{"formula": "AlB2-type TaB2", "observed": "formation enthalpy -189 kJ/mol, or -0.652 eV per atom (at 298 K, by fluorine bomb calorimetry)", "xc": "r²SCAN+rVV10, corrected for spin-orbit coupling", "E_f [eV per atom]": -0.7}
{"formula": "cubic perovskite CaZrO3", "observed": "CaZrO3 (Pnma): formation enthalpy -1767 kJ/mol (298 K, Kubaschewski's thermochemical tables)", "xc": "HSE06+D3", "E_f [eV per atom]": -3.3}
{"formula": "GdAg2", "sg": "I4/mmm", "xc": "PET-OMATPES (a learned potential that was trained on r²SCAN), at its own relaxed structure and not DFT's", "E_f [eV per atom]": -0.3}
{"formula": "ottemannite Sn2S3", "sg": "No. 62", "observed": "formation enthalpy -63 kcal/mol (298 K)", "xc": "r²SCAN", "E_f [eV per atom]": -0.5}
{"formula": "yellow InCl", "observed": "formation enthalpy -186 kJ/mol (cubic)", "xc": "rVV10", "E_f [eV per atom]": -1.0}
{"formula": "CsSmGeSe4", "sg": "P212121", "xc": "LAK", "E_f [eV per atom]": -1.3}
{"formula": "TiBr2", "sg": "No. 164", "observed": "formation enthalpy -402 kJ/mol (298.15 K)", "xc": "vdW-DF3-opt2", "E_f [eV per atom]": -1.1}
{"formula": "L21 Ru2VSi", "xc": "optB88-vdW", "E_f [eV per atom]": -0.5}